{"compound": "AgPdO3", "space_group": "No. 148", "method": "DFT-PBEsol", "energy of formation [eV per atom]": -0.3}
{"compound": "BiCuW2O8", "space_group": "P-1", "method": "hybrid DFT (HSE06)", "calculated band gap [eV]": 2.4, "measured": "smallest direct gap 1.97 eV (triclinic, powder, steady-state photoluminescence)"}
{"compound": "Si5B2Se", "space_group": "No. 121", "method": "DFT-PBE", "calculated band gap [eV]": 0.0}
{"compound": "WIr4Cu5", "space_group": "No. 123", "method": "DFT-PBE", "density [g/cm³]": 15.70, "energy above competing phases [meV/atom]": 27, "cohesive energy [eV/atom]": 5.65, "states at Fermi level [per eV per atom]": 0.48}
{"compound": "Co2NiGa", "space_group": "P4/mmm", "method": "DFT (r2SCAN)", "energy of formation [eV per atom]": -0.1}
{"compound": "In2ZrI6", "space_group": "No. 87", "method": "optB86b-vdW", "remark": "the crystal is unstable", "energy to give off solid I [eV per I atom]": 0.71}
{"compound": "zircon-type TmCrO4", "method": "r²SCAN+U", "volume [Å³ per atom]": 13, "measured": "volume 12.74 Å³/atom (diffraction)"}
{"compound": "CsKSe", "space_group": "No. 62", "method": "hybrid DFT (HSE06)", "calculated least direct gap [eV]": 2.99, "density [g/cm³]": 3.54, "energy above competing phases [meV/atom]": -9}
{"compound": "tetragonal Rh2MnSb", "method": "r²SCAN+rVV10", "volume [Å³ per atom]": 15}
{"compound": "CaCu3Mn3RuO12", "space_group": "No. 148", "method": "DFT (r2SCAN)", "largest atomic moment [μB]": 2.44, "magnetisation [T]": 0.51, "size of the spin polarisation at Fermi level [%]": 30}
{"compound": "HfPdGa", "space_group": "P-62c", "method": "DFT (r2SCAN)", "bulk modulus [GPa]": 158}
{"compound": "NaFe2O4", "space_group": "No. 82", "method": "r²SCAN+U", "calculated band gap [eV]": 0.4}
{"compound": "CoI2", "space_group": "No. 137", "method": "r²SCAN+rVV10", "volume [Å³ per atom]": 35}
{"compound": "Fe5O4(PO4)2", "space_group": "No. 2", "method": "r²SCAN+U", "net moment [μB per atom]": 0.0}
{"compound": "Cs2LaBiSe4", "space_group": "No. 166", "method": "HSE06+D3", "net moment [μB per atom]": 0.0}
{"compound": "zincblende TlSb", "method": "DFT (r2SCAN)", "energy of formation [eV per atom]": 0.1}